- YScInN3 (010) surface (Imm2), thickness t = 9.4 Å: r2SCAN+rVV10 computed direct band gap 1.832 eV
- RbYCdAs2 (Cmc21), (010) surface, 15.0 Å film: PBE0@PBE computed direct band gap 1.617 eV
- rock salt CaS: PBE computed direct band gap 3.120 eV [measured: smallest direct gap = 5.34 eV]
- B1 NaCl (001) surface, thickness t = 5.6 Å: PBE0@PBE computed direct band gap 7.155 eV [measured: bulk NaCl (Fm-3m): band gap = 8.8 eV (single crystal, approximate, from Wannier-Mott exciton series limit)]
- MoO3-II (P21/m), sheet, 3 layers: PBE0@PBE computed direct band gap 4.899 eV [measured: MoO3 (orthorhombic alpha-MoO3, Pnma): smallest direct gap = 3.2 eV (nanostructure, diffuse reflectance spectroscopy)]
- Ga3AsSb2 (100) surface (I-4m2), thickness t = 8.5 Å: r2SCAN computed direct band gap 0.689 eV
- In2AlAs3 (100) surface (I-4m2), thickness t = 10.5 Å: HSE06@PBE computed direct band gap 1.482 eV
- CaV2O6 (110) surface (C2/m), thickness t = 3.5 Å: PBEsol computed direct band gap 2.562 eV
- rock salt PbSe (001) surface, thickness t = 18.6 Å: LDA computed direct band gap 0.781 eV [measured: bulk PbSe (rocksalt, Fm-3m): smallest direct gap = 0.29 eV (300 K, direct)]
- chalcopyrite MgSiN2 (110) surface (I-42d), thickness t = 4.9 Å: HSE06@PBE computed direct band gap 3.418 eV [measured: MgSiN2 (Pna21): smallest direct gap = 6.35 eV (film, optical transmittance)]
- Cd3Se2Te (10-10) surface (P63mc), thickness t = 3.8 Å: PBE+D3(BJ) computed direct band gap 1.522 eV
- HfO2 (001) surface (Pbca), thickness t = 5.1 Å: PBEsol computed direct band gap 2.825 eV [measured: bulk HfO2 (monoclinic, P21/c): smallest direct gap = 5.61 eV (powder, 300 K, diffuse reflectance)]
- orthorhombic ZnSiN2 (010) surface, thickness t = 6.3 Å: HSE06@PBE computed direct band gap 4.010 eV
- ScInN2 (10-10) surface (R-3m), thickness t = 3.8 Å: HSE06 computed direct band gap 1.240 eV
- Cu2O (Pn-3m), (111) surface, 4.9 Å film: HSEsol computed direct band gap 2.063 eV [measured: bulk Cu2O (cubic cuprite, Pn-3m): band gap = 2.17 eV (4 K, optical spectroscopy)]
- KLi2PS4 (100) surface (I-42m), thickness t = 16.3 Å: HSE06@PBE computed direct band gap 3.482 eV
- SrCd2As2 (P-3m1): PBE (remark: doubtful: the gap is so narrow that the bands may be crossed or inverted) computed direct band gap 0.120 eV
- MgCd2SeTe2 (11-20) surface (P3m1), thickness t = 8.9 Å: r2SCAN computed direct band gap 2.204 eV
- PdSeS (Pca21), (010) surface, 17.1 Å film: HSEsol computed direct band gap 0.374 eV [measured: bulk PdSeS (alloy, Pbca): band gap = 0.65 eV]
- Sr2HfSnO6 (100) surface (I4/m), thickness t = 5.6 Å: RPBE computed direct band gap 3.405 eV
- Ag2IBr (P4/nmm), (100) surface, 8.6 Å film: PBEsol+D3(BJ) computed direct band gap 1.378 eV
- HfZrO4 (010) surface (Pc), thickness t = 5.2 Å: HSE06@PBE computed direct band gap 5.818 eV
- SrSO3 (010) surface (P21/m), thickness t = 15.7 Å: PBEsol computed direct band gap 3.908 eV
- PbSiC2 (P3m1): HSE06@PBE computed direct band gap 0.992 eV
- BaAgBi (P63/mmc), (11-20) surface, 9.8 Å film: PBE computed direct band gap 0.397 eV
- GeSiO4 (P21), (001) surface, 7.1 Å film: PBE computed direct band gap 2.900 eV
- rutile GeO2 (P42/mnm), (100) surface, 13.3 Å film: PBEsol computed direct band gap 1.978 eV [measured: bulk GeO2 (rutile, P42/mnm): band gap = 4.68 eV]
- LuTaO4 (Pc), (010) surface, 5.0 Å film: HSE06 computed direct band gap 5.697 eV
- In2GaAlN4 (010) surface (Cm), thickness t = 8.4 Å: HSE06@PBE computed direct band gap 1.879 eV
- GaAlS3 (C2/m): HSE06@PBE computed direct band gap 1.844 eV
- BN, (110) film, about 9 Å thick: LDA computed direct band gap 2.543 eV
- Cd5S3SeTe (11-20) surface (R3m), thickness t = 6.4 Å: PBE+D3(BJ) computed direct band gap 1.640 eV